Q: What does DFT (r2SCAN) give for OsGe in P213 (on the lattice of OsSi)?
A: The lowest zone-center optical phonon frequency (negative if imaginary) is 107.5 cm^-1.

Q: What does DFT-PBEsol give for InAlSb2 in P3m1 (-1.5% biaxial strain in the (0001) plane)?
A: The volume is 31 Å³ per atom.

When unstrained MnB2 (P6/mmm) is measured, the volume is 7.92 Å³/atom (diffraction).
Q: What does DFT-PBEsol give for hexagonal MnB₂ (manganese diboride) in P6/mmm, #191 (biaxial ε∥ = +2.25%, (0001) plane)?
A: The volume is 8 Å³ per atom.

Task: estimate the DFT-PBE result for monoclinic ordered Ge₀.₅Si₀.₅O₂ in Cm, #8 (biaxial ε∥ = -3%, (100) plane).
Answer: theoretical minimum direct energy gap 4.437 eV

Task: estimate the DFT-PBEsol result for cubic NiMg in Pm-3m, #221.
Answer: volume 14 Å³ per atom

Q: What does r²SCAN+D4 give for orthorhombic silicon disulfide (biaxial ε∥ = +1.6%, (001) plane)?
A: The static k value is 5.

Task: estimate the DFT-PBEsol result for rhombohedral ordered InP₀.₅Sb₀.₅ in R3m, #160 (uniaxially strained by +0.75% along [0001]).
Answer: volume 30 Å³ per atom

Task: estimate the DFT-PBE result for cubic PtCuGa in F-43m, #216.
Answer: near-Fermi-level density of states (DOS, window half-width ≈ 0.2 eV) 0.436 states/eV per atom and mean Fermi velocity ⟨vF⟩ 8.763 10⁵ m/s

Q: What does DFT-PBE give for tetragonal CoNiSi₄ in P4/mmm, #123 (biaxial ε∥ = -1.2%, (001) plane)?
A: The near-Fermi-level density of states (DOS, window half-width ≈ 0.2 eV) is 0.184 states/eV per atom, the total energy per atom referenced to zero strain is 2.694 meV atom⁻¹ and the mean biaxial stress (tension positive) is -2.679 GPa.

Task: estimate the vdW-DF2 result for orthorhombic LiCuS₂ in Pnnm, #58 (biaxial ε∥ = -1.5%, (010) plane).
Answer: theoretical minimum direct energy gap 0.765 eV

Q: What does DFT-PBEsol give for rhombohedral Li₂Ni₃SbO₈ in R-3m, #166 (biaxial ε∥ = +4.5%, (0001) plane)?
A: The lattice parameter a is 6.041 Å, the lattice constant c is 14.17 Å, the calculated density is 4.892 g/cc, the average distance from each atom to its closest neighbor is 1.990 Å, the minimum first-shell coordination distance d_min of Sb is 2.010 Å and the maximum distance from Sb to its first-shell neighbors is 2.010 Å.

Q: What does DFT-PBEsol give for a sheet of PbSe?
A: The theoretical minimum direct energy gap is 1.113 eV.

Task: estimate the SevenNet-0 (machine-learned potential) result for hexagonal NaInPCl in P-6m2, #187.
Answer: enthalpy of formation -0.5 eV/atom

Q: What does DFT-PBEsol give for NiWO4 in P2/c (no spin)?
A: The energy with respect to the ferromagnetically initialized state is 427.9 meV per Ni atom.

Task: estimate the DFT-PBEsol result for cubic Cr₃Ge in Pm-3m, #221.
Answer: near-Fermi-level density of states (DOS, window half-width ≈ 0.2 eV) 1.456 states/eV per atom

Task: estimate the DFT (r2SCAN) result for MgZnSi2As4 in I-4 (-3.6% uniaxial strain along [110]).
Answer: directionally averaged hole effective mass (harmonic mean) 0.250 m_e, total energy per atom referenced to zero strain 9.501 meV atom⁻¹ and uniaxial stress σ (positive in tension) -3.817 GPa

Q: What does Stillinger-Weber (force field) give for trigonal ordered ZnS₀.₅Se₀.₅ in P3m1, #156?
A: The single-crystal elastic constant C44 is 27.59 GPa.

When MgO (magnesia, Fm-3m) at ambient pressure is measured, the density is 3.58 g/cm³.
Task: estimate the DFT-PBEsol result for wurtzite MgO in P63mc (at 1.5 GPa).
Answer: lattice parameter a 3.478 Å, lattice constant c 4.177 Å, calculated density 3.059 g/cc, average distance from each atom to its closest neighbor 2.008 Å, minimum first-shell coordination distance d_min of O 2.008 Å and maximum distance from O to its first-shell neighbors 2.085 Å

Q: What does revPBE give for orthorhombic CrNbS₄ in Cmmm, #65 (AFM stacking of FM (010) layers)?
A: The near-Fermi-level density of states (DOS, window half-width ≈ 0.4 eV) is 0.445 states/eV per atom, the largest local magnetic moment (spin contribution) is 2.684 μB and the E − E(FM start) is -16.32 meV per Cr atom.

Q: What does PET-MAD-S 1.6 (machine-learned potential) give for hexagonal Sc₂Hf₂Al₃ in P6/mmm, #191?
A: The volume is 20 Å³ per atom.

Task: estimate the PET-OMAD-S (machine-learned potential) result for monoclinic LuGa₂AlO₆ in Cm, #8 (under biaxial strain of +3% in the (001) plane, other dimensions fixed).
Answer: total energy per atom referenced to zero strain 19.96 meV atom⁻¹ and mean biaxial stress (tension positive) 8.504 GPa

Task: estimate the DFT (r2SCAN) result for monoclinic Li₂NiZrO₄ in C2/m, #12 (uniaxially strained by -2.4% along [010]).
Answer: theoretical bandgap 2.4 eV

Task: estimate the CHGNet 0.3.0 (machine-learned potential) result for Na6GeS in P-6m2.
Answer: volume 25 Å³ per atom

Q: What does PBE+D3(BJ) give for monoclinic ordered Sb₂S₁.₅Te₁.₅ in C2/m, #12 (uniaxially strained by +1.2% along [001])?
A: The lattice parameter a is 20.03 Å, the unit-cell parameter b is 4.062 Å, the lattice constant c is 6.988 Å, the calculated density is 5.657 g/cc, the average distance from each atom to its closest neighbor is 2.775 Å and the minimum first-shell coordination distance d_min of S is 2.608 Å.

Task: estimate the hybrid DFT (HSE06) result for Cs3ScI6 in Fm-3m.
Answer: theoretical minimum direct energy gap 3.691 eV

When LaAu2Si2 (I4/mmm) is measured, a = 4.337, c = 10.18 Å (ThCr2Si2 type, X-ray powder diffraction).
Q: What does DFT (r2SCAN) give for tetragonal LaAu₂Si₂ in I4/mmm, #139?
A: The lattice parameter a is 4.370 Å, the lattice constant c is 10.24 Å, the calculated density is 9.999 g/cc, the average distance from each atom to its closest neighbor is 2.640 Å, the minimum first-shell coordination distance d_min of Au is 2.584 Å and the maximum distance from Au to its first-shell neighbors is 2.584 Å.

Task: estimate the MACE-MPA-0 (machine-learned potential) result for monoclinic Mo₁₂Pt₂AgAl in P2/m, #10 (biaxial ε∥ = -3%, (010) plane).
Answer: volume 15 Å³ per atom

Task: estimate the MACE-MPA-0 (machine-learned potential) result for HgCu4S3Se2 in Cm.
Answer: volume 21 Å³ per atom

Task: estimate the DFT (r2SCAN) result for orthorhombic MnFe₃ in Pmm2, #25 (biaxial ε∥ = +0.8%, (010) plane).
Answer: volume 10 Å³ per atom

Task: estimate the DFT-PBE result for monoclinic Pd₃Ni₅Si₈ in Pm, #6 (biaxial ε∥ = +3%, (010) plane).
Answer: near-Fermi-level density of states (DOS, window half-width ≈ 0.4 eV) 0.321 states/eV per atom, total energy per atom referenced to zero strain 5.324 meV atom⁻¹ and mean biaxial stress (tension positive) 2.358 GPa

Task: estimate the DFT (r2SCAN) result for tetragonal KNiPS₄ in P4₂/mnm, #136 (biaxial ε∥ = +2%, (001) plane).
Answer: electron effective mass 1.18 m_e

Task: estimate the DFT (r2SCAN) result for tetragonal ordered CoSi₀.₅Ge₀.₅ in P4/mmm, #123 (uniaxially strained by -2% along [110]).
Answer: near-Fermi-level density of states (DOS, window half-width ≈ 0.2 eV) 0.301 states/eV per atom, mean Fermi velocity ⟨vF⟩ 5.182 10⁵ m/s, spin polarization around the Fermi energy -13.77 % and largest local magnetic moment (spin contribution) 0.957 μB